DFT results

Crystal; Space group; System; Functional; Remark; Calculated band gap E_g [eV]; measured
Al1 As3 In2; P6_3mc; (10-10) surface, 7.3 Å thick film; HISS; -; 1.91; -
BaAuSn3; I4mm; (100) surface, 5.0 Å film; HSE12+SOC; -; 0.00; -
Cd1 Cl6 In1 Rb1; P312; (11-20) surface, 6.7 Å thick film; HISS; -; 5.48; -
Co1 Nb1 Ru1; -; (11-20) surface slab, ca. 8 Å thick; HSE06 hybrid DFT; -; 0.00; -
Cs1 F6 Li1 Zr1; P312; (11-20) surface, 5.5 Å thick film; r2SCAN meta-GGA; -; 7.66; -
Ga1 Ru4 Ti5; P4/mmm; (110) surface, 6.5 Å thick film; HSE06 hybrid DFT; -; 0.00; -
InSiTe3; P-31m; sheet, 1 layer; HSE12s; -; 1.46; -
Au2 Ba1 In1 Sn1; P4/nmm; (110) surface, 7.3 Å thick film; HSE06 hybrid DFT; -; 0.00; -
YScAuAg; F-43m; -; HISS; -; 0.00; -
GdCuOSe; P4/nmm; (100) surface, 7.8 Å film; HISS; -; 2.25; -
Ga1 Ni1 O6 Si1 Sn1; R3; -; DFT (PBEsol); -; 0.00; -
Li2PdI6; P-31m; -; mBEEF; -; 1.08; -
TiSiO4; P-421m; (100) surface, 6.6 Å film; GW (G₀W₀@r2SCAN); -; 5.11; -
Hf2 S4 Se2 Sn1; Cm; two-dimensional structure, layer count 1; HSE06+D3; -; 1.51; -
Co1 Ni1; R-3m; (0001) surface, 8.0 Å thick film; vdW-DF-C09; -; 0.00; -
Li2 Se2 Sr1; P-3m1; -; HSE12s; -; 3.83; -
Al1 Ta1 Y1; P4/nmm; (100) surface, 4.1 Å thick film; HSE12; -; 0.00; -
Ga1 Rh2 V1; P4/mmm; -; r2SCAN-L; -; 0.00; -
Nb3 Se4; P6_3/m; -; HSE06 hybrid DFT; -; 0.00; band gap = 0 eV (Nb3Te4 type, a metal, no gap)
UCuAs2; P4/nmm; (100) surface, 3.9 Å film; HSE06 hybrid DFT; -; 0.00; -
HoH3O3; P63/m; -; HSE06 hybrid DFT; doubtful: the cells may be in different spin or electronic states, so their differences needn't come from the stated change; 5.38; -
Ag1 Sr2; -; (101) surface slab, ~10 Å thick, outermost Sr replaced by In; SOGGA; -; 0.00; -
tetragonal CsAuBr3 perovskite; I4/mmm; (100) surface, 3.8 Å film; r2SCAN meta-GGA; -; 0.73; bulk CsAuBr3 (I4/mmm): band gap = 1.6 eV (optical measurement)
Al1 Ga4 La5; P4/mmm; (101) surface, 3.6 Å thick film; r2SCAN+SOC; -; 0.00; -